Calculated properties

LiCr4Mo(CO)20(C2HNF2)3(CN)F2 in P1
functional: r2SCAN+rVV10
volume per atom: 13.3 Å^3/atom

ferroelectric LiTaO3 in R3c, rhombohedral
functional: DFT (r2SCAN)
volume per atom: 10.5 Å^3/atom
experimental value: volume = 10.56 Å³/atom (diffraction)

tetragonal ZnAl2SiP4 in I-42m, tetragonal
functional: DFT (r2SCAN)
volume per atom: 19.7 Å^3/atom

monoclinic LaYI4Br2 in C2, monoclinic
functional: hybrid DFT (HSE06)
volume per atom: 51.0 Å^3/atom

triclinic BaNiAs2O7 in P-1, triclinic
functional: r2SCAN+U
volume per atom: 14.0 Å^3/atom

Pt4Si7 in R-3m
functional: DFT (r2SCAN)
volume per atom: 16.0 Å^3/atom

triclinic SrPb2NdGaTi3O12 in P1, triclinic
functional: DFT (r2SCAN)
volume per atom: 12.0 Å^3/atom

orthorhombic Ga3AsSe3 in Pmm2, orthorhombic
functional: r2SCAN+rVV10
volume per atom: 24.2 Å^3/atom

CaPd6Bi in P-6m2
functional: DFT (r2SCAN)
volume per atom: 17.2 Å^3/atom

Sr3GeO5 in Pa-3
functional: r2SCAN+rVV10
volume per atom: 15.2 Å^3/atom

tetragonal LiTa2Ru3 in P4/mmm, tetragonal
functional: DFT (PBEsol)
volume per atom: 14.4 Å^3/atom

rhombohedral BaSr2Be2O3Te2 in R32, rhombohedral
functional: hybrid DFT (HSE06)
volume per atom: 23.7 Å^3/atom

tetragonal Cs2Ba25Ti2O28 in I4mm, tetragonal
functional: r2SCAN+rVV10
volume per atom: 21.8 Å^3/atom

SrO2·8H2O in P2/c
functional: DFT (r2SCAN)
volume per atom: 8.1 Å^3/atom

TiO2 in C2/m
functional: hybrid DFT (HSE06)
volume per atom: 10.9 Å^3/atom
experimental value: TiO2 (P42/mnm): volume = 10.39 Å³/atom (diffraction)

cubic CdGe52Te in F-43m, cubic
functional: r2SCANh
volume per atom: 23.2 Å^3/atom